Q: What does vdW-DF2 give for PtNO2F6 (space group Cmmm)?
A: The E_f is -1.1 eV/atom.

Task: estimate the PET-OMat-S (machine-learned potential) result for ZrSi2C3 (space group Imm2).
Answer: lowest zone-centre optic mode frequency (negative when imaginary) 182.0 cm⁻¹, orientation-averaged phonon thermal conductivity at 300 K 32.02 W/(m·K) and orientation-averaged phonon thermal conductivity at 300 K for isotopically pure material 34.59 W/(m·K)

Task: estimate the HSE06+D3(BJ) result for TiZrSnS6 (space group Cm).
Answer: E_f -1.3 eV/atom

Q: What does r²SCAN+D3(BJ) give for HfPtS3Se (space group Cm)?
A: The E_f is -1.2 eV/atom.

Q: What does TM give for TlZnInI2Br4 (space group C2) (remark: doubtful: the cell isn't fully relaxed)?
A: The atomic volume is 34 Å³ per atom.

Task: estimate the PBEsol result for RuW2N3 (space group R32).
Answer: DOS near EF (about ±0.4 eV) 0.511 states/eV per atom

Q: What does DSH give for Mg3ZnO4 (space group Imm2) (at 8 GPa)?
A: The calculated minimum direct band gap is 6.483 eV.

Task: estimate the r2SCAN result for LuRuIrGa2 (space group I-4m2) (fixed LaRuIrGa2 cell).
Answer: DOS near EF (about ±0.2 eV) 0.284 states/eV per atom, free-carrier plasma energy averaged over all directions 2.036 eV, in-plane Drude plasma frequency 2.263 eV, Drude plasma energy ħω_p along the c axis 1.482 eV, ρ × λ (directional average) 49.13 10⁻¹⁶ Ω m² and in-plane ρ0 × λ (⊥ c) 40.31 10⁻¹⁶ Ω m²

Task: estimate the HSE06 result for lithium hydride (LiH) (space group R3m).
Answer: calculated Eg 4.2 eV

Task: estimate the AM05 result for TiTaMnNi (space group F-43m).
Answer: E_f -0.3 eV/atom

Task: estimate the rev-vdW-DF2 result for 4H-tin disulfide (under an applied pressure of 6 GPa).
Answer: calculated minimum direct band gap 1.102 eV
Experiment gives SnS2 (P-3m1) at ambient pressure a smallest direct gap of 2.88 eV (optical measurement).

Q: What does SevenNet-l3i5 (machine-learned potential) give for YPdSn (space group P-62m)?
A: The E_f is -1.0 eV/atom.